Calculated properties

crystal & space group & system & theory & remark & result & measured \\
\hline
C54 TiSi2 & Fddd, #70 & at p = 6 GPa & PBEsol & - & density of states N(E) averaged over approximately EF ± 0.2 eV 0.353 states/eV per atom; Drude plasma energy ħω_p averaged over directions 5.244 eV; direction-averaged resistivity scaling figure of merit (ρ0λ) 11.95 10⁻¹⁶ Ω m² & TiSi2 (Fddd) at ambient pressure: plasma energy = 4.2 eV (Drude fit to optical constants) \\
CrMnTe2 & P4/mmm & - & LDA & - & volume 20.7 Å3/atom & - \\
GaS & - & sheet & PBE & doubtful & EA 3.82 eV & - \\
SnPb2Se3 & P-3m1, #164 & at p = 1 GPa & PBE & - & lattice parameter a 4.330 Å; lattice constant c 10.62 Å; mass density 7.419 g cm⁻³; avg. NN distance rNN 3.051 Å; min. Pb–1NN distance 3.080 Å; longest Pb–X distance (X = first-shell neighbor) 3.086 Å & - \\
ordered Zr0.25Ti0.75N & Pm-3m, #221 & uniaxially strained by -2% along [001] & PBEsol & - & volume 9.9 Å3/atom & - \\
Bi2Pd4ZrCa & R-3m, #166 & at p = 2 GPa & vdW-DF-cx & - & density of states N(E) averaged over approximately EF ± 0.2 eV 0.248 states/eV per atom & - \\
Pd & - & - & EAM (force field) & - & polycrystalline shear modulus in the Voigt-Reuss-Hill approximation 49.33 GPa; Hill Young's modulus EH 136.5 GPa; elastic stiffness constant C11 232.6 GPa; elastic stiffness constant C12 175.6 GPa; elastic stiffness constant C44 71.23 GPa; isotropic Poisson ratio (VRH) 0.383 & shear modulus = 43.5 GPa (fcc), Young's modulus = 112 GPa (fcc, 298 K), C11 = 234.1 GPa (fcc, 0 K), C12 = 176 GPa (cubic, single crystal, 298 K, adiabatic), C44 = 71.37 GPa (single crystal, 293 K, ultrasonic), Poisson's ratio = 0.39 (296 K, annealed) \\
InB4Sb5 & Cm, #8 & - & PET-OMat-S (machine-learned potential) & - & volume 21.1 Å3/atom & - \\
HgPbSeTe & R3m, #160 & - & revTPSS & - & harmonic average of the effective mass of holes over crystal directions 0.723 m_0 & - \\
TlMo3Te3 & P63/m, #176 & uniaxially strained by -2.4% along [0001] & PBEsol & - & lattice parameter a 9.508 Å; lattice constant c 4.452 Å; mass density 8.337 g cm⁻³; avg. NN distance rNN 2.849 Å; min. Te–1NN distance 2.826 Å; longest Te–X distance (X = first-shell neighbor) 2.834 Å & unstrained TlMo3Te3 (P63/m): a = 9.44, c = 4.59 Å \\
PbSc2S4 & Pnma, #62 & (001) in-plane biaxial strain of -1.2% & PBE0 & - & computed Eg 3.16 eV & - \\
zinc-blende BeSe & - & - & HSE06@PBE & - & computed direct band gap 5.250 eV & smallest direct gap = 5.5 eV (zincblende, direct gap at zone centre) \\
CdHg2Se3 & Imm2 & - & PBEsol & without LO-TO splitting & top zone-centre optical mode 185 cm-1 & - \\
Mg5CdO6 & - & sheet & PBEsol & - & avg. NN distance rNN 1.985 Å; distance between the outermost atomic planes 1.119 Å; lattice parameter a 4.018 Å; lattice parameter b 11.64 Å; mean bond length between the Mg site and its 4 nearest neighbours 2.009 Å & - \\
NiCoNa2O4 & P-3m1, #164 & - & r²SCAN & - & computed Eg 0.00 eV & - \\
Hf3Si3N8 & P-6, #174 & - & PBEsol & - & CBM effective mass 0.43 m_0 & - \\
W2GaCuO8 & P2, #3 & (001) in-plane biaxial strain of +3% & PET-MAD-S 1.6+D3(BJ) (machine-learned potential) & - & E(ε) − E(0) 12.31 meV per atom; mean in-plane stress σ∥ (positive = tensile) 5.821 GPa & - \\
NaVSeS & P-6m2 & - & PET-OMAD-S+D3(BJ) (machine-learned potential) & - & elastic stiffness constant C44 50.36 GPa; isotropic Poisson ratio (VRH) 0.229; longitudinal wave velocity of the polycrystalline aggregate 5.655 km/s; transverse acoustic velocity vT in polycrystalline form 3.353 km/s; Debye characteristic temperature from elastic data 435.3 K & - \\
monoclinic InSe & C2/m, #12 & (010) in-plane biaxial strain of +1.5% & PBE+D3(BJ) & - & longest In–X distance (X = first-shell neighbor) 2.835 Å; perpendicular strain ε⊥ along the (010) normal -0.927 % & - \\
rhombohedral BaTiO3 & R3m & - & HSE06 & - & computed direct band gap 4.335 eV & BaTiO3 (P4mm): smallest direct gap = 3.05 eV (298 K, optical absorption) \\
CaPbZrTiO6 & Pm & +1% biaxial strain in the (010) plane & MACE-MPA-0+D3(BJ) (machine-learned potential) & - & volume 14.1 Å3/atom & - \\
AlZr2 & I4/mcm, #140 & biaxially strained by +1% in the (001) plane, cell otherwise fixed & SevenNet-l3i5 (machine-learned potential) & - & E(ε) − E(0) 2.780 meV per atom; mean in-plane stress σ∥ (positive = tensile) 2.055 GPa & - \\
ordered Mg0.5Zn0.5Cl2 & P-4m2, #115 & uniaxially strained by -2% along [110] & r2SCAN+D3(BJ) & doubtful & harmonic average of the effective mass of holes over crystal directions 1.807 m_0 & - \\
VNiSr3O7 & I4mm, #107 & - & PBE+U & - & lattice parameter a 3.846 Å; lattice constant c 21.06 Å & - \\
HfTiN2 & P4/nmm & on the lattice of HfScN2 & PBE & without LO-TO splitting & top zone-centre optical mode 555 cm-1 & - \\
PbWO5 & I4mm & - & PBE & - & computed direct band gap 0.638 eV & - \\
Ti2Si3C5 & P3m1, #156 & uniaxially strained by +1% along [0001] & PBE & doubtful & CBM effective mass 0.97 m_0 & - \\
TaNbO2S2 & Cm & - & PBE+D3(BJ) & - & min. Ta–1NN distance 2.029 Å; longest Ta–X distance (X = first-shell neighbor) 2.123 Å & - \\
VScC2 & R-3m, #166 & - & PBE & - & lowest q = 0 optical phonon frequency ν_opt (minus sign if imaginary) 193.2 cm-1 & - \\
Cu3In2AlO6 & P-3m1 & - & PBEsol & - & volume 12.4 Å3/atom & - \\
NbTiC2 & P4/mmm, #123 & - & r²SCAN & - & elastic stiffness constant C13 134.3 GPa; elastic stiffness constant C33 604.7 GPa; elastic stiffness constant C44 191.4 GPa; isotropic Poisson ratio (VRH) 0.210; longitudinal wave velocity of the polycrystalline aggregate 9.500 km/s; transverse acoustic velocity vT in polycrystalline form 5.755 km/s & - \\
Ag2Te & I4/mmm & - & PET-OMAD-S (machine-learned potential) & - & ΔE (vs. P21/c phase) 65.41 meV per atom & - \\